DFT results

At the r2SCANh level, orthorhombic LiAlS2 (lithium aluminum disulfide) (Pmc21) shows a ΔE_f of -1.49 eV atom⁻¹.

According to r2SCAN+U, trigonal potassium lead vanadium oxide KPbVO4 (P-3m1) (spin polarisation off) has a volume per atom of 16.3 Å³ per atom.

According to PBE, orthorhombic calcium nickel antimonide CaNiSb (Pnma) has a ΔE_f of -0.67 eV atom⁻¹.

At the PBE level, orthorhombic sodium cobalt fluoride NaCoF3 (Pnma) shows a volume per atom of 12.2 Å³ per atom. Experimentally, NaCoF3 (Pnma) has a volume of 11.83 Å³/atom (293 K, diffraction).

According to r²SCAN, hexagonal hafnium osmium iridium silicide Hf9Os3IrSi (P63/mmc) has a ΔE_f of -0.60 eV atom⁻¹.

At the HSE06 level, NaPF6 (P63/m) shows a calculated band gap of 9.87 eV.

At the r²SCAN level, monoclinic CsFeO(SO4) (P21) shows a largest atom-resolved magnetic moment of 3.50 Bohr magnetons, a net magnetization of 0.00 T and an energy change from FM to the most stable non-FM ordering of -364 meV per magnetic atom.

According to r²SCAN, pentlandite-type Co9Se8 has a volume per atom of 16.6 Å³ per atom.

At the r²SCAN level, tetragonal lithium cobalt nickel germanide Li2CoNi3Ge2 (P-4m2) shows a volume per atom of 11.1 Å³ per atom.

According to PBE, hexagonal RbTaF6 (rubidium hexafluorotantalate(V)) (P6322) has a volume per atom of 23.4 Å³ per atom.

According to r2SCAN+rVV10, tetragonal KH2PO4 (monopotassium phosphate) (I4cm) has a ΔE_f of -1.96 eV atom⁻¹. As measured, KH2PO4 (I-42d) has a formation enthalpy of -362.7 kcal/mol (298 K).

According to a learned potential, which relaxed it where DFT didn't, rhombohedral titanium beryllium carbide TiBe4C3 (R-3m) has a volume after relaxation with a machine-learning potential only of 7.56 Å³ per atom, a ΔE_f (MLIP-only relaxation) of -0.459 eV atom⁻¹ and an energy above hull after MLIP-only relaxation of 30 meV/atom.

According to PBE, hexagonal zirconium beryllium boride ZrBeB (P-6m2) has a net spin moment of 0.00 Bohr magnetons per atom.

At the r2SCAN+U level, orthorhombic cesium silver manganese oxide CsAgMnO3 (Pbcm) shows a ΔE_f of -1.45 eV atom⁻¹.

According to r²SCAN, orthorhombic CsMn4AsS3 (Amm2) has a ρ_calc of 3.44 g cm⁻³, a ΔE vs. competing phases of 14 meV/atom and an E_coh of 3.83 eV atom⁻¹.

According to PBEsol+DMFT at 600 K with a fixed double counting, monoclinic chromium iron germanide CrFeGe2 (P21) (double counting: fixed, kelvin: 600) has a smaller of the magnetic-ion shares of the valence and conduction band edge states in DMFT, taken as 0 when no gap exists or a wide band sets it of 0.0 %.